Relaxed structures from a DFT study of interstitial N in ZrSiO4 (I41/amd)

They can include metastable forms and reference structures, such as a clean host or a free molecule. Learned potentials proposed many of the starting structures, and made any amorphous part.

A periodic cell (NO64Si16Zr16, charge +4, atomic moments summing to 0.9 μB), relaxed in r2SCAN with forces of up to 0.26 eV/Å left:
97
Lattice="6.6226 -6.6226 5.988 6.6226 6.6226 5.988 -6.6226 -6.6226 5.988" pbc="T T T"
O -1.179 -1.634 2.691
O 1.234 -1.633 2.711
Si 0.03 -1.628 3.793
Zr 3.325 1.616 3.757
O 3.323 -2.912 4.175
O 3.348 -0.47 4.172
O 0.014 -2.897 4.818
O -0.013 -0.44 4.917
Zr 0.01 -4.979 5.243
Si 3.311 -1.683 5.245
O 4.552 -5.007 5.573
O -4.486 -5.004 5.727
O -2.054 -5.042 5.713
O 2.093 -4.976 5.671
O 2.034 1.454 5.678
O 4.508 1.694 5.714
O 2.081 -1.671 6.314
O 4.523 -1.645 6.319
Si 3.363 -4.962 6.696
Zr 0.008 -1.834 6.729
Zr 6.61 -1.665 6.732
Si 3.267 1.528 6.71
Si -3.269 -5.014 6.797
Zr 6.647 4.947 6.751
O 6.607 0.43 7.136
O 0.056 -6.237 7.187
O 6.63 -6.201 7.169
O -0.026 -3.82 7.166
O 6.639 -3.766 7.164
O 6.624 2.876 7.171
O 2.9 2.858 7.727
O -3.282 -6.232 7.849
O 3.354 -6.172 7.798
O 3.359 -3.759 7.778
O -3.262 -3.789 7.851
O 3.332 0.439 7.883
Zr 3.458 -8.157 8.239
Si 6.633 -4.98 8.238
Zr 3.311 -1.697 8.224
Si 6.588 1.643 8.212
Zr -3.327 -8.306 8.255
Si 0.01 -5.025 8.265
O -1.191 -8.276 8.594
O 1.194 -1.691 8.626
O 5.383 -1.65 8.629
O 7.825 -1.636 8.626
O 1.228 -8.712 8.749
O -1.234 -1.675 8.697
O -1.202 -5.009 9.342
O 1.243 -4.988 9.305
O 5.412 -4.983 9.31
O 7.847 -4.972 9.313
O 7.79 1.613 9.313
O 5.373 1.687 9.288
Zr 3.313 -4.969 9.728
Si 6.6 -1.639 9.681
Zr 9.778 1.635 9.745
Si -0.101 -8.344 9.767
Si 0.024 -1.681 9.753
Zr 3.401 1.539 9.872
O 3.404 -9.54 10.115
O 3.298 -7.092 10.145
O 3.292 -2.916 10.138
O 9.929 -0.456 10.146
O 9.86 -2.906 10.197
O 3.268 -0.49 10.185
O -0.18 -9.578 10.798
O 0.066 -7.104 10.764
O 0.015 -2.886 10.824
O 6.61 -2.856 10.752
O 0.026 -0.414 10.771
O 6.574 -0.423 10.764
Zr 6.622 -4.916 11.14
Si 3.329 -8.334 11.219
Zr 0.015 -4.976 11.233
Si 3.269 -1.724 11.233
Si 9.903 -1.664 11.246
Zr 0.077 -11.614 11.323
O 2.106 -4.963 11.637
O 4.581 -4.984 11.705
O 2.086 -8.385 12.267
O 4.537 -8.3 12.321
O 2.078 -1.71 12.328
O 4.503 -1.721 12.281
O 11.144 -1.691 12.321
O 8.696 -1.592 12.35
Zr 6.531 -1.589 12.595
Si 3.306 -4.972 12.714
O 6.816 -3.716 13.072
O 6.522 -6.206 13.466
O 3.268 -6.227 13.769
O 3.318 -3.801 13.841
Zr 3.259 -8.355 14.226
N 5.542 -6.073 14.192
Si 7.915 -3.698 14.226
O 5.405 -5.192 15.032
O 7.899 -4.788 15.387

A periodic cell (NO64Si16Zr16, charge +1), relaxed in r2SCAN with forces of up to 0.53 eV/Å left:
97
Lattice="6.6226 -6.6226 5.988 6.6226 6.6226 5.988 -6.6226 -6.6226 5.988" pbc="T T T"
O -1.229 -1.77 2.625
O 1.229 -1.777 2.626
Si 0 -1.606 3.684
Zr 3.341 1.662 3.751
O 3.284 -0.44 4.145
O 3.342 -2.886 4.162
O -0.002 -2.825 4.793
O -0.003 -0.382 4.768
Zr 0.002 -4.919 5.234
Si 3.312 -1.658 5.223
O -4.562 -4.983 5.658
O -2.107 -4.971 5.66
O 2.114 -4.972 5.66
O 4.576 -5.004 5.672
O 2.101 1.628 5.686
O 4.544 1.63 5.654
O 4.537 -1.653 6.293
O 2.094 -1.648 6.293
Zr 6.622 4.705 6.64
Si -3.333 -4.969 6.727
Si 3.339 -4.971 6.73
Zr -0.002 -1.649 6.691
Zr 6.621 -1.648 6.699
Si 3.328 1.639 6.739
O 6.725 -6.405 6.935
O 0 -6.165 7.133
O 6.614 -3.758 7.074
O 0 -3.732 7.141
O 6.623 2.747 7.122
O 6.621 0.37 7.173
O -3.399 -6.18 7.813
O 3.396 -6.178 7.821
O -3.312 -3.748 7.796
O 3.311 -3.745 7.793
O 3.341 0.426 7.813
O 3.328 2.868 7.797
N 6.629 -6.188 8.147
Zr -3.321 -8.292 8.218
Zr 3.318 -8.289 8.219
Si -0.003 -4.954 8.207
Zr 3.302 -1.662 8.221
Si 6.624 1.578 8.249
Si 6.598 -4.474 8.482
O -1.225 -8.26 8.633
O 1.223 -8.26 8.634
O -1.225 -1.679 8.616
O 1.219 -1.672 8.618
O 5.409 -1.708 8.661
O 7.834 -1.706 8.658
O -1.222 -4.987 9.279
O 1.213 -4.985 9.281
O 5.403 1.647 9.305
O 7.843 1.646 9.307
O 7.875 -4.628 9.429
O 5.346 -4.598 9.453
Si -0.002 -8.283 9.69
Zr 3.272 -4.959 9.745
Si -0.004 -1.677 9.678
Si 6.623 -1.619 9.743
Zr 9.925 1.649 9.726
Zr 3.323 1.652 9.722
O 3.286 -9.505 10.145
O 3.331 -7.06 10.137
O 3.308 -0.434 10.142
O 9.936 -0.438 10.14
O 3.258 -2.874 10.151
O 9.976 -2.878 10.154
O -0.003 -2.936 10.732
O -0.008 -0.465 10.74
O -0.002 -9.505 10.754
O -0.002 -7.079 10.781
O 6.622 -0.386 10.785
O 6.631 -2.808 10.863
Zr 0.005 -11.575 11.114
Si 3.308 -8.281 11.211
Zr -0.004 -5.036 11.189
Si 3.301 -1.651 11.212
Si 9.944 -1.651 11.214
Zr 6.617 -4.923 11.319
O 2.071 -4.99 11.645
O 4.513 -4.996 11.682
O 2.082 -8.281 12.28
O 4.525 -8.271 12.282
O 2.07 -1.672 12.272
O 11.178 -1.659 12.273
O 4.515 -1.642 12.292
O 8.732 -1.637 12.295
Si 3.285 -4.985 12.732
Zr 6.623 -1.613 12.713
O 6.619 -6.185 13.144
O 6.621 -3.731 13.16
O 3.273 -6.199 13.804
O 3.291 -3.758 13.791
Zr 3.316 -8.286 14.209
Si 6.621 -4.968 14.207
O 5.396 -4.967 15.266
O 7.848 -4.968 15.264

A periodic cell (NO64Si16Zr16, charge -3), relaxed in r2SCAN with forces of up to 0.32 eV/Å left:
97
Lattice="6.6226 -6.6226 5.988 6.6226 6.6226 5.988 -6.6226 -6.6226 5.988" pbc="T T T"
O -1.278 -1.622 2.632
O 1.178 -1.611 2.618
Si -0.047 -1.608 3.692
Zr 3.314 1.682 3.679
O 3.249 -2.842 4.131
O 3.265 -0.405 4.121
O -0.012 -2.821 4.772
O -0.036 -0.396 4.765
Zr -0.181 -4.93 5.154
Si 3.272 -1.621 5.195
N -2.203 -4.779 5.47
O 2.057 -4.977 5.623
O 4.494 -4.912 5.614
O 2.076 1.69 5.616
O 4.514 1.675 5.602
O -4.662 -4.928 5.68
O 2.058 -1.621 6.272
O 4.49 -1.61 6.261
Zr 6.594 -1.619 6.645
Si -3.345 -4.911 6.659
Si 3.273 -4.921 6.688
Zr -0.016 -1.738 6.721
Si 3.301 1.689 6.685
Zr 6.562 5.028 6.697
O -0.514 -6.074 6.84
O 6.552 -6.146 7.124
O 6.564 -3.7 7.124
O 6.626 0.472 7.099
O 6.602 2.926 7.094
O 0.072 -3.808 7.176
O 3.295 -3.687 7.747
O 3.286 0.453 7.731
O 3.357 2.92 7.726
O -3.362 -6.144 7.755
O 3.315 -6.121 7.782
O -3.357 -3.72 7.801
Zr -3.314 -8.234 8.185
Zr 3.16 -8.244 8.207
Si 0.046 -5.217 8.183
Si 6.586 -4.926 8.19
Zr 3.289 -1.605 8.195
Si 6.617 1.698 8.152
O 0.715 -6.83 8.493
O 1.22 -8.982 8.614
O -1.253 -1.653 8.619
O 1.194 -1.629 8.642
O 5.377 -1.622 8.6
O 7.824 -1.648 8.595
O -1.269 -8.296 8.652
O 7.82 -4.944 9.246
O 5.368 1.68 9.166
O 7.836 1.713 9.212
O -1.215 -5.031 9.266
O 5.369 -4.918 9.265
O 1.204 -4.679 9.322
Si 0.128 -8.134 9.568
Zr 3.249 -4.907 9.687
Si -0.039 -1.608 9.698
Si 6.603 -1.646 9.674
Zr 3.294 1.726 9.715
Zr 9.879 1.692 9.7
O 3.293 -9.413 10.08
O 3.212 -7.009 10.124
O 3.32 -2.834 10.121
O 9.895 -2.843 10.139
O 3.26 -0.413 10.095
O 9.908 -0.409 10.1
O 6.607 -2.867 10.729
O 6.635 -0.41 10.698
O -0.033 -9.387 10.759
O 0.027 -7.035 10.824
O -0.088 -2.802 10.79
O -0.065 -0.378 10.755
Zr -0.041 -11.479 11.15
Si 3.299 -8.24 11.185
Zr -0.016 -4.916 11.154
Zr 6.589 -4.935 11.191
Si 3.285 -1.61 11.187
Si 9.889 -1.608 11.193
O 4.481 -4.972 11.592
O 2.06 -4.914 11.634
O 2.05 -1.614 12.244
O 2.094 -8.272 12.27
O 4.519 -8.236 12.255
O 4.494 -1.643 12.264
O 8.66 -1.565 12.257
O 11.092 -1.593 12.272
Si 3.289 -4.935 12.688
Zr 6.598 -1.519 12.773
O 6.487 -3.777 13.028
O 6.599 -6.207 13.121
O 3.285 -3.71 13.75
O 3.287 -6.161 13.751
Zr 3.277 -8.26 14.179
Si 6.581 -4.945 14.157
O 5.349 -4.917 15.231
O 7.787 -4.99 15.251

A periodic cell (NO64Si16Zr16, charge -2, atomic moments summing to 0.8 μB), relaxed in r2SCAN with forces of up to 0.21 eV/Å left:
97
Lattice="6.6226 -6.6226 5.988 6.6226 6.6226 5.988 -6.6226 -6.6226 5.988" pbc="T T T"
O -1.26 -1.612 2.633
O 1.189 -1.609 2.621
Si -0.032 -1.6 3.695
Zr 3.291 1.68 3.697
O 3.245 -2.857 4.137
O 3.28 -0.416 4.12
O -0.007 -2.819 4.769
O -0.029 -0.394 4.774
Zr -0.076 -4.909 5.137
Si 3.28 -1.63 5.195
O 2.056 -5.011 5.632
O -4.618 -4.896 5.637
O 4.49 -4.921 5.611
N -2.156 -4.808 5.572
O 2.068 1.681 5.623
O 4.507 1.665 5.606
O 2.065 -1.622 6.273
O 4.494 -1.614 6.266
Zr 6.601 -1.607 6.636
Si -3.388 -4.914 6.709
Si 3.279 -4.944 6.694
Zr -0.01 -1.707 6.721
Si 3.297 1.674 6.685
Zr 6.573 5.034 6.696
O -0.724 -6.021 6.805
O 6.571 -6.132 7.114
O 0.102 -3.817 7.146
O 6.571 -3.693 7.122
O 6.612 0.478 7.096
O 6.597 2.931 7.1
O 3.285 -3.706 7.744
O 3.284 0.448 7.748
O 3.352 2.894 7.742
O -3.409 -6.157 7.765
O 3.313 -6.144 7.785
O -3.385 -3.713 7.815
Zr -3.317 -8.252 8.187
Zr 3.214 -8.273 8.205
Si -0.018 -5.178 8.168
Si 6.576 -4.919 8.19
Zr 3.297 -1.628 8.192
Si 6.612 1.7 8.153
O 0.625 -6.774 8.341
O -1.262 -8.319 8.637
O -1.243 -1.655 8.615
O 1.199 -1.611 8.638
O 5.379 -1.606 8.608
O 7.825 -1.629 8.592
O 1.282 -8.883 8.681
O 5.383 1.685 9.204
O 7.839 1.708 9.212
O -1.249 -4.984 9.268
O 5.354 -4.922 9.258
O 7.801 -4.936 9.259
O 1.175 -4.697 9.322
Si 0.109 -8.125 9.565
Zr 3.225 -4.93 9.687
Si -0.032 -1.598 9.697
Si 6.61 -1.633 9.672
Zr 3.279 1.678 9.671
Zr 9.898 1.682 9.686
O 3.388 -9.49 10.139
O 3.212 -7.052 10.112
O 3.297 -2.844 10.105
O 9.894 -2.844 10.14
O 3.282 -0.412 10.116
O 9.913 -0.411 10.107
O 6.601 -2.856 10.727
O -0.054 -0.363 10.749
O 6.656 -0.408 10.723
O -0.056 -9.38 10.762
O 0.054 -7.013 10.79
O -0.075 -2.788 10.794
Zr -0.021 -4.901 11.146
Zr -0.043 -11.465 11.153
Si 3.311 -8.266 11.191
Zr 6.579 -4.925 11.183
Si 3.278 -1.634 11.185
Si 9.888 -1.615 11.198
O 4.481 -4.971 11.591
O 2.057 -4.927 11.631
O 2.049 -1.623 12.243
O 2.096 -8.286 12.265
O 4.526 -8.235 12.268
O 4.488 -1.676 12.256
O 8.667 -1.588 12.268
O 11.101 -1.604 12.27
Si 3.285 -4.943 12.684
Zr 6.576 -1.528 12.741
O 6.518 -3.742 13.038
O 6.593 -6.183 13.116
O 3.291 -6.163 13.753
O 3.282 -3.721 13.751
Zr 3.279 -8.255 14.184
Si 6.584 -4.926 14.152
O 7.798 -4.963 15.236
O 5.362 -4.908 15.234

A periodic cell (NO168Si42Zr42, charge -3), relaxed in r2SCAN:
253
Lattice="-13.2452 0 5.988 -6.6226 -13.2452 0 3.3113 3.3113 14.9701" pbc="T T T"
O -4.535 -8.279 0.323
Si -3.303 -4.968 0.747
O -6.631 -12.808 1.169
O -6.633 -10.369 1.168
O -9.941 -12.801 1.821
O -3.313 -6.207 1.784
O -3.305 -3.732 1.79
Si -6.625 -11.589 2.241
Si -6.616 -4.963 2.246
Zr -3.324 -1.658 2.239
O -7.845 -8.28 2.665
O -5.412 -8.294 2.664
O -5.413 -1.66 2.66
O -1.22 -1.663 2.663
O -7.844 -11.586 3.311
O -12.007 -11.549 3.33
O -7.855 -4.966 3.296
O -5.42 -4.968 3.333
Zr -9.926 -11.578 3.742
Si -6.626 -8.293 3.742
Zr -9.93 -4.941 3.733
Si -6.626 -1.658 3.736
Zr -3.286 -4.941 3.784
O -3.332 -7.09 4.141
O -3.396 -2.807 4.105
O -9.921 -9.488 4.159
O -9.932 -7.049 4.159
O -9.932 -2.864 4.162
O -3.297 -0.402 4.186
O -13.237 -9.5 4.825
O -6.623 -9.514 4.812
O -13.229 -7.059 4.805
O -6.635 -7.075 4.814
O -6.642 -2.874 4.812
O -6.605 -0.441 4.813
O -0.001 -0.426 4.797
Zr -13.249 -11.595 5.244
Zr -6.621 -11.62 5.247
Si -9.922 -8.269 5.23
Zr -13.241 -4.967 5.224
Zr -6.625 -4.978 5.236
Si -9.934 -1.648 5.231
Si -3.312 -1.648 5.233
N -2.175 -4.791 5.517
O -17.791 -11.589 5.666
O -15.334 -11.593 5.668
O -11.152 -11.582 5.671
O -8.712 -11.578 5.667
O -11.152 -4.957 5.657
O -8.721 -4.962 5.654
O -4.631 -4.985 5.731
O -15.331 -8.278 6.306
O -11.143 -8.281 6.299
O -8.708 -8.283 6.308
O -4.53 -8.286 6.302
O -11.155 -1.65 6.303
O -4.529 -1.658 6.314
O -2.091 -1.68 6.306
O -8.715 -1.645 6.307
Si -16.563 -11.587 6.725
Si -9.93 -11.592 6.739
Zr -13.241 -8.283 6.732
Zr -6.606 -8.293 6.739
Si -9.933 -4.963 6.732
Si -3.31 -4.947 6.705
Zr -13.247 -1.656 6.727
Zr -6.622 -1.669 6.733
O -13.212 -6.19 7.122
O -13.224 -3.744 7.118
O -13.243 -10.383 7.159
O -6.62 -10.398 7.158
O -6.665 -6.204 7.172
O -6.655 -3.748 7.174
O -6.62 0.424 7.158
O -0.001 0.39 7.16
O -16.56 -10.37 7.801
O -9.926 -10.375 7.814
O -9.929 -6.19 7.795
O -3.315 -6.18 7.8
O -3.347 -3.755 7.844
O -9.924 -3.74 7.798
O -9.94 0.434 7.799
O -3.304 0.428 7.803
Si -13.242 -11.602 8.231
Zr -16.551 -8.266 8.234
Zr -9.93 -8.278 8.228
Zr -3.257 -8.268 8.227
Si -13.217 -4.967 8.192
Si -6.635 -4.978 8.237
Zr -9.938 -1.658 8.228
Zr -3.308 -1.679 8.231
Si 0.001 1.615 8.221
O -14.453 -8.291 8.637
O -12.017 -8.303 8.621
O -12.029 -1.654 8.643
O -7.838 -8.302 8.658
O -5.395 -8.285 8.652
O -5.405 -1.659 8.655
O -1.217 -1.692 8.661
O -7.845 -1.647 8.658
O -14.47 -4.969 9.195
O -11.998 -4.947 9.248
O -18.648 -11.592 9.295
O -14.469 -11.605 9.291
O -12.016 -11.609 9.293
O -7.853 -4.97 9.313
O -5.411 -4.982 9.306
O -1.219 1.643 9.297
O 1.219 1.64 9.3
Zr -16.558 -11.59 9.719
Si -13.228 -8.299 9.716
Si -6.612 -8.286 9.725
Zr -9.962 -4.973 9.75
Zr -3.27 -4.98 9.704
Si -6.623 -1.651 9.73
Si -0.001 -1.669 9.738
Si -13.244 -1.647 9.726
Zr -3.312 1.651 9.73
O -9.93 -7.072 10.137
O -9.95 -0.441 10.146
O -16.552 -9.515 10.152
O -9.957 -9.503 10.168
O -3.315 -7.064 10.154
O -9.937 -2.873 10.154
O -3.303 -2.881 10.164
O -3.311 -0.444 10.15
O -13.198 -7.069 10.741
O -13.223 -9.528 10.758
O -6.624 -9.505 10.799
O -6.63 -7.067 10.799
O -13.217 -2.855 10.803
O -6.624 -2.874 10.797
O -6.617 -0.435 10.803
O -0.004 -0.429 10.791
Zr -13.252 -11.563 11.235
Si -16.548 -8.288 11.223
Si -9.947 -8.272 11.232
Si -3.325 -8.28 11.226
Zr -13.394 -4.964 11.187
Zr -6.619 -4.968 11.217
Si -9.94 -1.655 11.226
Si -3.312 -1.659 11.228
Zr 0.005 1.653 11.215
O -17.783 -11.597 11.649
O -15.356 -11.618 11.628
O -11.143 -5.012 11.649
O -4.531 -4.968 11.648
O -2.083 1.633 11.634
O 2.091 1.659 11.647
O -8.701 -4.964 11.653
O -2.088 -4.961 11.656
O -4.518 1.653 11.656
O -15.334 -8.313 12.294
O -8.726 -8.278 12.293
O -4.55 -8.275 12.297
O -11.163 -8.23 12.314
O -11.149 -1.653 12.308
O -4.533 -1.659 12.298
O -8.712 -1.647 12.288
O -2.099 -1.641 12.307
Zr -6.653 -8.274 12.73
Si -9.931 -4.967 12.719
Si -3.312 -4.962 12.717
Zr -0.005 -1.657 12.725
Zr -6.623 -1.642 12.722
Si -3.291 1.649 12.72
Si -9.936 1.651 12.716
Zr -13.235 -8.155 12.809
Zr -13.235 -1.798 12.753
O -13.725 -6.096 12.867
O -13.323 -10.398 13.072
O -6.628 -10.37 13.143
O -6.622 -6.18 13.149
O -6.618 -3.738 13.146
O 0.006 0.439 13.141
O -13.138 -3.842 13.209
O -6.622 0.43 13.155
O -16.567 -10.378 13.79
O -9.846 -10.386 13.789
O -9.896 -6.165 13.819
O -3.319 -6.179 13.796
O -9.91 -3.731 13.78
O -3.311 -3.743 13.793
O -9.925 0.435 13.792
O -3.305 0.427 13.789
Zr -10.038 -8.288 14.245
Zr -3.32 -8.272 14.212
Si -13.171 -5.256 14.225
Si -6.629 -4.957 14.219
Zr -9.931 -1.66 14.22
Zr -3.308 -1.652 14.224
Si -6.621 1.687 14.199
Si 0.001 1.656 14.215
O -12.515 -6.864 14.525
O -7.866 -8.274 14.641
O -5.419 -8.279 14.644
O -1.215 -1.65 14.64
O -7.837 -1.64 14.638
O -11.936 -8.999 14.709
O -14.461 -8.349 14.678
O -12.013 -1.662 14.672
O -5.399 -1.649 14.65
O -14.427 -5.066 15.314
O -7.838 -4.951 15.299
O -5.401 -4.958 15.288
O -5.402 1.604 15.279
O -1.212 1.642 15.292
O -7.837 1.691 15.284
O 1.228 1.667 15.278
O -12.007 -4.716 15.361
Si -13.077 -8.163 15.609
Si -6.648 -8.276 15.71
Zr -9.978 -4.954 15.716
Zr -3.309 -4.964 15.716
Si -6.623 -1.629 15.719
Zr -9.928 1.667 15.706
Zr -3.313 1.669 15.708
O -16.581 -9.504 16.149
O -10.004 -7.08 16.147
O -9.893 -2.861 16.143
O -3.305 -2.874 16.142
O -9.927 -0.422 16.143
O -3.301 -0.434 16.14
O -9.825 -9.523 16.188
O -13.25 -9.427 16.805
O -6.627 -7.051 16.781
O -6.627 -2.858 16.784
O -13.289 -2.848 16.835
O -6.637 -0.412 16.79
O -13.188 -7.071 16.875
Si -9.914 -8.29 17.23
Zr -13.235 -4.962 17.2
Zr -6.63 -4.954 17.202
Si -9.926 -1.643 17.21
Zr -6.622 1.742 17.184
O -8.711 -4.984 17.639
O -8.714 1.674 17.63
O -4.536 1.669 17.635
O -11.149 -4.968 17.666
O -15.364 -8.273 18.299
O -11.123 -8.313 18.313
O -11.152 -1.654 18.274
O -8.714 -1.643 18.289
Zr -13.249 -8.27 18.667
Si -9.923 -4.975 18.717
Si -9.931 1.665 18.701
O -6.626 2.884 19.135
O -13.249 -6.183 19.153
O -13.245 -3.736 19.151
O -9.931 0.442 19.766
O -9.938 2.879 19.779
Si -13.245 -4.964 20.212
O -12.018 -1.652 20.624

A periodic cell (NO168Si42Zr42, charge -1), relaxed in r2SCAN:
253
Lattice="-13.2452 0 5.988 -6.6226 -13.2452 0 3.3113 3.3113 14.9701" pbc="T T T"
O -4.533 -8.282 0.327
Si -3.319 -4.966 0.749
O -7.566 -12.885 0.856
O -6.671 -10.352 1.214
O -10.001 -12.794 1.785
O -3.314 -6.19 1.819
O -3.341 -3.76 1.837
Si -6.627 -4.971 2.242
Zr -3.301 -1.652 2.221
Si -6.537 -11.54 2.313
O -7.851 -8.261 2.674
O -5.408 -8.283 2.681
O -5.395 -1.659 2.664
O -1.212 -1.646 2.679
O -12.029 -11.583 3.317
O -7.799 -11.622 3.337
O -7.846 -4.969 3.315
O -5.41 -4.972 3.319
O -5.362 -11.414 3.42
Zr -9.921 -11.591 3.725
Si -6.633 -8.27 3.748
Zr -9.939 -4.963 3.74
Zr -3.317 -4.96 3.741
Si -6.612 -1.655 3.739
O -9.928 -9.499 4.171
O -9.941 -7.057 4.166
O -3.318 -7.052 4.171
O -9.915 -2.877 4.157
O -3.308 -2.87 4.163
O -3.307 -0.429 4.152
O -13.25 -9.491 4.814
O -6.657 -9.475 4.838
O -13.249 -7.052 4.817
O -6.624 -7.047 4.817
O -6.615 -2.874 4.811
O -6.609 -0.435 4.811
O 0.043 -0.433 4.809
Zr -13.241 -11.585 5.232
Si -9.937 -8.277 5.239
Zr -6.625 -4.962 5.238
Si -9.929 -1.663 5.239
Si -3.307 -1.646 5.229
Zr -6.609 -11.579 5.262
Zr -13.251 -4.952 5.252
O -17.726 -11.48 5.618
O -15.31 -11.603 5.679
O -11.146 -11.588 5.654
O -8.708 -11.59 5.662
O -11.151 -4.966 5.663
O -8.714 -4.967 5.663
O -4.535 -4.963 5.667
O -2.098 -4.969 5.668
O -15.34 -8.271 6.312
O -11.158 -8.278 6.31
O -8.722 -8.266 6.316
O -4.535 -8.277 6.315
O -11.128 -1.721 6.321
O -8.698 -1.645 6.303
O -4.525 -1.65 6.305
O -2.09 -1.638 6.306
Si -16.549 -11.571 6.73
Si -9.93 -11.588 6.729
Zr -13.251 -8.27 6.734
Zr -6.629 -8.272 6.739
Si -9.933 -4.967 6.736
Si -3.317 -4.967 6.741
Zr -13.26 -1.605 6.732
Zr -6.621 -1.65 6.733
N -19.381 -12.828 7.25
O -13.237 -10.363 7.161
O -6.624 -10.368 7.17
O -13.248 -6.187 7.168
O -6.624 -6.182 7.164
O -13.256 -3.749 7.15
O -6.624 -3.743 7.162
O -6.605 0.44 7.16
O 0.002 0.436 7.167
O -16.533 -10.362 7.818
O -9.931 -10.369 7.803
O -9.941 -6.188 7.807
O -3.319 -6.186 7.815
O -9.911 -3.756 7.816
O -3.313 -3.745 7.809
O -3.31 0.439 7.806
O -9.966 0.452 7.806
Si -13.234 -11.584 8.228
Zr -16.563 -8.277 8.239
Zr -9.94 -8.275 8.232
Zr -3.317 -8.28 8.248
Si -13.25 -4.954 8.229
Si -6.624 -4.962 8.235
Zr -9.949 -1.658 8.222
Zr -3.311 -1.656 8.228
Si 0.004 1.655 8.239
O -14.469 -8.272 8.657
O -12.03 -8.274 8.659
O -7.849 -8.276 8.657
O -5.41 -8.282 8.659
O -11.995 -1.769 8.7
O -5.402 -1.653 8.656
O -1.222 -1.658 8.654
O -7.843 -1.644 8.653
O -14.452 -11.589 9.303
O -12.016 -11.583 9.303
O -14.47 -4.961 9.307
O -12.033 -4.959 9.308
O -7.844 -4.967 9.306
O -5.404 -4.961 9.306
O -1.218 1.654 9.306
O 1.226 1.656 9.305
Zr -16.538 -11.578 9.748
Zr -9.927 -11.588 9.727
Si -13.251 -8.273 9.73
Si -6.63 -8.282 9.731
Zr -9.94 -4.959 9.728
Zr -3.317 -4.979 9.741
Si -13.233 -1.666 9.733
Si -0.002 -1.657 9.726
Si -6.626 -1.65 9.725
O -9.943 -9.496 10.149
O -16.534 -9.488 10.167
O -9.943 -7.056 10.152
O -3.325 -7.07 10.162
O -9.909 -2.875 10.161
O -3.314 -2.88 10.154
O -9.939 -0.428 10.154
O -3.311 -0.438 10.152
O -13.251 -9.495 10.8
O -6.638 -9.504 10.797
O -13.255 -7.055 10.803
O -6.631 -7.057 10.795
O -13.275 -2.872 10.825
O -6.626 -2.868 10.799
O -6.619 -0.429 10.797
O 0 -0.436 10.791
Zr -13.235 -11.585 11.224
Si -16.558 -8.269 11.235
Si -9.945 -8.277 11.223
Si -3.318 -8.291 11.247
Zr -13.254 -4.962 11.228
Zr -6.633 -4.961 11.225
Si -9.93 -1.65 11.224
Si -3.313 -1.66 11.224
Zr 0.009 1.66 11.228
O -8.729 -4.958 11.642
O 2.102 1.645 11.648
O -4.528 1.654 11.646
O -2.092 1.665 11.649
O -17.762 -11.596 11.685
O -15.322 -11.589 11.658
O -11.165 -4.961 11.652
O -4.537 -4.979 11.659
O -2.1 -4.983 11.659
O -15.341 -8.266 12.309
O -11.169 -8.277 12.291
O -8.73 -8.279 12.295
O -4.553 -8.314 12.289
O -11.148 -1.661 12.3
O -4.533 -1.657 12.295
O -2.095 -1.662 12.296
O -8.711 -1.642 12.299
Zr -13.254 -8.274 12.727
Zr -6.629 -8.254 12.725
Si -9.943 -4.965 12.721
Si -3.319 -4.996 12.739
Zr -13.242 -1.655 12.722
Zr -0.002 -1.656 12.718
Zr -6.623 -1.648 12.72
Si -9.914 1.654 12.738
Si -3.31 1.654 12.722
O -13.236 -10.366 13.147
O -6.686 -6.143 13.107
O -6.612 0.442 13.145
O -0.043 0.432 13.115
O -6.601 -10.37 13.17
O -13.252 -6.184 13.151
O -13.251 -3.746 13.156
O -6.628 -3.725 13.152
O -16.539 -10.368 13.803
O -9.948 -10.372 13.792
O -9.949 -6.184 13.793
O -3.32 -6.201 13.822
O -3.316 -3.756 13.794
O -9.934 -3.747 13.794
O -9.913 0.434 13.807
O -3.314 0.431 13.789
Zr -9.951 -8.279 14.215
Si -13.253 -4.966 14.225
Si -6.638 -4.955 14.214
Zr -9.933 -1.658 14.223
Zr -3.313 -1.663 14.219
Si -0.019 1.629 14.213
Si -6.615 1.66 14.218
Zr -3.332 -8.347 14.314
O -5.521 -8.048 14.548
O -14.472 -8.275 14.65
O -12.039 -8.274 14.644
O -7.903 -8.271 14.65
O -12.026 -1.661 14.642
O -7.842 -1.651 14.646
O -5.403 -1.653 14.644
O -1.227 -1.652 14.646
O -14.473 -4.969 15.297
O -12.033 -4.966 15.296
O -7.853 -4.967 15.293
O -5.419 -4.96 15.287
O 1.173 1.489 15.289
O -7.835 1.657 15.284
O -5.399 1.655 15.293
O -1.247 1.654 15.277
Si -13.253 -8.278 15.723
Si -6.657 -8.241 15.695
Zr -9.942 -4.97 15.719
Zr -3.322 -4.98 15.71
Si -6.622 -1.652 15.716
Zr -9.925 1.654 15.718
Zr -3.312 1.656 15.719
O -16.552 -9.503 16.143
O -9.954 -9.499 16.146
O -9.951 -7.056 16.147
O -9.934 -2.88 16.141
O -3.313 -2.879 16.14
O -9.941 -0.446 16.139
O -3.316 -0.439 16.141
O -13.244 -9.502 16.787
O -13.247 -7.056 16.79
O -6.636 -7.053 16.808
O -13.252 -2.876 16.788
O -6.626 -2.872 16.788
O -6.618 -0.434 16.787
Si -9.942 -8.278 17.218
Zr -13.251 -4.969 17.221
Zr -6.626 -4.963 17.216
Si -9.937 -1.661 17.216
Zr -6.616 1.659 17.213
O -11.155 -4.953 17.638
O -8.717 -4.964 17.642
O -8.703 1.609 17.606
O -4.524 1.656 17.641
O -15.331 -8.283 18.281
O -11.158 -8.277 18.294
O -11.159 -1.663 18.284
O -8.715 -1.661 18.284
Zr -13.266 -8.269 18.722
Si -9.938 -4.959 18.714
Si -9.909 1.627 18.694
O -13.218 -6.168 19.123
O -13.26 -3.74 19.14
O -6.633 2.872 19.14
O -9.838 2.853 19.731
O -9.927 0.413 19.763
Si -13.249 -4.963 20.21
O -12.037 -1.655 20.631
